Q: What does LDA give for PbAl4Sb4S (R3m)?
A: The calculated bandgap is 0.49 eV.

Task: estimate the vdW-DF-cx result for Ir₄N (Pm3̄m).
Answer: incompressibility 327 GPa

Q: What does r2SCAN give for RhCu₄ (I4/m)?
A: The volume is 12.0 Å3/atom.

Task: estimate the PBEsol result for K₂PbSSe (P2₁/m).
Answer: average ε_∞ 4.990 and orientationally averaged refractive index in the long-wavelength limit 2.234

Task: estimate the PBEsol result for LiLa₂AuO₂Se₂ (P4̄m2) ((001) biaxial strain, ε = +2.4%).
Answer: lowest ω_opt(Γ) (< 0 if imaginary) 31.31 1/cm

Q: What does PBEsol give for CsLiHgSe₂ (I4̄m2)?
A: The Debye temperature from elastic constants is 170.3 K.

Task: estimate the HSE06 result for CsZnSb (P6₃/mmc).
Answer: formation energy from the elements -0.47 eV/atom

Q: What does non-SCC DFTB (tight binding) give for c-boron nitride (ε_[001] = +3.6%, uniaxial)?
A: The lowest ω_opt(Γ) (< 0 if imaginary) is 774.1 1/cm.

Task: estimate the r2SCAN result for IrBiTe (P213).
Answer: G_H 74.71 GPa, Hill-averaged Young's modulus 185.7 GPa, elastic stiffness coefficient c11 242.4 GPa, elastic stiffness coefficient c12 59.10 GPa and elastic stiffness coefficient c44 65.15 GPa

Q: What does rVV10 give for Sn₃ZnO₄ (Amm2) ((001) biaxial strain, ε = -3%)?
A: The elastic strain energy is 16.80 meV/atom and the half-trace of the in-plane stress tensor (compression negative) is -5.092 GPa.

Task: estimate the SG4 result for Hf₂AlSi₂ (Immm) ((010) biaxial strain, ε = +1.6%).
Answer: volume 16.7 Å3/atom

Q: What does PBEsol give for Cu₂Al (Fm3̄m) (cell parameters taken from Au₂Al)?
A: The DOS within ~0.2 eV of E_F is 0.450 states/eV per atom, the average electron speed at the Fermi level is 10.02 10⁵ m/s, the isotropically averaged Drude plasma energy is 8.381 eV and the ρ_0λ averaged over transport directions is 7.415 10⁻¹⁶ Ω m².

Task: estimate the r2SCAN result for CsSrIrH₆ (F4̄3m) (cell parameters taken from CsBaIrH₆).
Answer: ε(0) 18.4

Task: estimate the rVV10 result for TaSn₂S₂Se₄ (P3m1).
Answer: formation energy from the elements -0.48 eV/atom

Q: What does mBEEF give for Ba₂SrIn₃Sn₃H₃ (R3)?
A: The formation energy from the elements is -0.51 eV/atom.

Q: What does r2SCAN+rVV10 give for delta-Al₃Ni₂?
A: The calculated bandgap is 0.00 eV.

Task: estimate the mBJ result for Rb2MgSiSe4 (I-42m).
Answer: directionally averaged hole effective mass (harmonic mean) 1.786 m_e

Task: estimate the WC result for Au₃CuAg₂ (C2/m).
Answer: DOS within ~0.2 eV of E_F 0.268 states/eV per atom

Q: What does MACE-MPA-0 (machine-learned potential) give for ordered Ta₀.₂₅Nb₀.₇₅As₀.₅P₀.₅ (Cm) (remark: without LO-TO splitting)?
A: The maximum zone-center phonon frequency (no LO-TO splitting) is 308 1/cm.

Task: estimate the PBEsol result for SrMg₂S₃ (P3̄m1).
Answer: formation energy from the elements -1.66 eV/atom

Q: What does PET-MAD-S 1.6 (machine-learned potential) give for HfSnO₄ (I4₁/amd)?
A: The volume is 13.0 Å3/atom.

Task: estimate the SevenNet-0 (machine-learned potential) result for ScCu₅ (F4̄3m).
Answer: longitudinal sound velocity v_l (polycrystalline) 4.574 km s⁻¹, S-wave velocity of the polycrystalline material 2.071 km s⁻¹ and Debye temperature from elastic constants 291.6 K

Q: What does r2SCAN give for MgBeHg2S4 (I-42m)?
A: The lowest ω_opt(Γ) (< 0 if imaginary) is 41.25 1/cm, the average ε_∞ is 6.232 and the orientationally averaged refractive index in the long-wavelength limit is 2.496.

Task: estimate the TM result for AlPt (Pmma).
Answer: calculated bandgap 0.00 eV
In the lab, AlPt (cubic chiral B20 (FeSi type), P213) shows a band gap of 0 eV (metallic, no gap).

Q: What does SCAN give for Mo4SiGe (I422)?
A: The volume is 14.7 Å3/atom.

Task: estimate the HSE06 result for lanthanum oxyselenide (P3̄m1) (external pressure of 2 GPa).
Answer: calculated minimum direct band gap 3.698 eV

Task: estimate the r2SCAN result for Y₂S₂Se (Immm).
Answer: effective mass of electrons 0.47 m_e

Q: What does PBEsol+DMFT give for AuRhS₂ (R3̄m)?
A: The highest long-lived on-site d-electron moment in the paramagnetic (PM) phase is 0.043 Bohr magnetons and the maximum instantaneous local moment of a d shell is 1.163 Bohr magnetons.

Q: What does r2SCAN give for MnRhPtAl (F-43m) (on the lattice of MnCoPtAl)?
A: The lowest ω_opt(Γ) (< 0 if imaginary) is 183.3 1/cm.

Q: What does HSE06 give for Hf4AuGeC2 (P-6m2) (remark: doubtful: it includes the strain energy of another functional's geometry)?
A: The formation energy from the elements is -0.84 eV/atom.

Q: What does r2SCAN give for Ba2IrZnN (P4/mmm) (+1% uniaxial strain along [110])?
A: The lowest ω_opt(Γ) (< 0 if imaginary) is 30.23 1/cm.

Task: estimate the r2SCAN+SOC result for Ca₂AuAg (Fm3̄m).
Answer: formation energy from the elements -0.56 eV/atom